- Sn2VO6 [P42/mnm, no. 136], on the lattice of MoSn2O6: hybrid DFT (HSE06) largest spin moment on one atom 1.020 μB, median energy of the optical transitions 8.591 eV
- LiLa2FeO6 [R-3]: HLE17 (remark: not the ground state) largest spin moment on one atom 2.665 μB
- In2CoSc3 [P4/mmm, no. 123], at 15 GPa: DFT (r2SCAN) (remark: doubtful) largest spin moment on one atom 1.118 μB
- Nb2CoLaO7Br [P4/mmm, no. 123], +1.5% biaxial strain in the (001) plane, other dimensions held: HSEsol largest spin moment on one atom 2.701 μB
- CuVTe2 [P21/m, no. 11], spins up-up-down-down: hybrid DFT (HSE06) largest spin moment on one atom 2.116 μB
- CuPt6Cr [Fm-3m, no. 225]: DFT-PBEsol largest spin moment on one atom 2.384 μB, Poisson's ratio (Hill average) 0.316, longitudinal speed of sound in a polycrystal 4.665 km/s, transverse speed of sound in a polycrystal 2.421 km/s, elastic Debye temperature 332.9 K
- Cs2MnF6 [P-3m1]: hybrid DFT (HSE06) largest spin moment on one atom 2.885 μB
- MnCaF6 [P312, no. 149]: SCAN largest spin moment on one atom 2.701 μB
- NiMgO2 [P4/mmm, no. 123]: LAK largest spin moment on one atom 1.724 μB
- NiMg2SrF8 [P2/m, no. 10], spins up-up-down: DFT (LDA) largest spin moment on one atom 1.642 μB, energy relative to the parallel start -1.057 meV per Ni atom
- CrLiRb2I6 [P-3m1, no. 164], -0.75% biaxial strain in the (0001) plane: MS0 largest spin moment on one atom 3.005 μB
- CrLiTe2 [P-3m1, no. 164]: hybrid DFT (HSE06) largest spin moment on one atom 3.295 μB; vs experiment: ordered moment = 2.36 μB (for Cr, 4 K, neutron powder diffraction)
- VMoTe4 [P-3m1, no. 164], -1% biaxial strain in the (0001) plane: r²SCAN+rVV10 largest spin moment on one atom 1.190 μB, energy relative to the unstrained cell 2.326 meV/atom, mean in-plane stress, positive in tension -1.433 GPa
- NpAsS [P4/nmm, no. 129], +1.5% biaxial strain in the (001) plane: HISS largest spin moment on one atom 3.560 μB
- TaFeBa2O6 [Fm-3m, no. 225], spins 120° spiral: LDA+U largest spin moment on one atom 4.336 μB, energy relative to the parallel start -10.96 meV per Fe atom
- tetragonal FeBiO3: LDA+U largest spin moment on one atom 4.025 μB; vs experiment: FeBiO3 (perovskite, R3c): ordered moment = 3.7 μB (for Fe, neutron diffraction)
- UOS [P4/nmm]: HSEsol largest spin moment on one atom 1.989 μB; vs experiment: ordered moment = 1.9 μB (for U, 4.2 K, neutron diffraction at liquid-helium temperature)
- Cr2O3 [Immm, no. 71], spins 120° spiral: DFT (r2SCAN) largest spin moment on one atom 2.383 μB, energy relative to the parallel start -32.32 meV per Cr atom; vs experiment: Cr2O3 (R-3c): ordered moment = 2.8 μB (for Cr, 4.2 K)
- Fe10Os2Eu [Immm, no. 71]: PBE+U largest spin moment on one atom 6.690 μB
- VCaRbI2Cl4 [C2, no. 5], spins alternating (010) planes: hybrid DFT (HSE06) largest spin moment on one atom 1.906 μB
- Li3NpS4 [C2/c]: DFT (LDA) largest spin moment on one atom 2.377 μB
- NiCo2HfO6 [R3], +1.6% biaxial strain in the (0001) plane: hybrid DFT (HSE06) largest spin moment on one atom 1.724 μB
- MnIn3Ca2S8 [R-3m, no. 166]: hybrid DFT (HSE06) largest spin moment on one atom 4.189 μB
- CuWO3F2 [P21/m]: hybrid DFT (HSE06) largest spin moment on one atom 0.807 μB
- FeCsI2Br [C2/m, no. 12], spins 120° spiral: DFT (r2SCAN) largest spin moment on one atom 3.407 μB, energy relative to the parallel start -0.955 meV per Fe atom
- CrSeBr [C2/m, no. 12], spins 120° spiral: HSE12 largest spin moment on one atom 3.032 μB, energy relative to the parallel start 86.73 meV per Cr atom
- L10 MnPt: DFT (LDA) largest spin moment on one atom 2.991 μB, orbital moment of the most magnetic element 0.073 μB; vs experiment: ordered moment = 4.3 μB (powder, for Mn, 295 K, neutron diffraction)
- Cd4Mn6TeS3Se6 [Pm], spins alternating (010) planes: DFT-PBEsol largest spin moment on one atom 3.926 μB, energy relative to the ferromagnetic start -201.2 meV per Mn atom
- RuFeSrO6 [P-31m, no. 162]: DFT-PBEsol (remark: doubtful: two programs disagree under PBEsol) largest spin moment on one atom 2.095 μB, energy relative to the P312 order 42.36 meV/atom
- O [P42/mnm, no. 136], at 4.5 GPa: PBEsol+D3 largest spin moment on one atom 0.623 μB
- C8H24N6NiO4 [P-1]: mBEEF largest spin moment on one atom 1.572 μB
- Mn2CuSe4 [Fd-3m, no. 227], spins parallel: WC largest spin moment on one atom 2.604 μB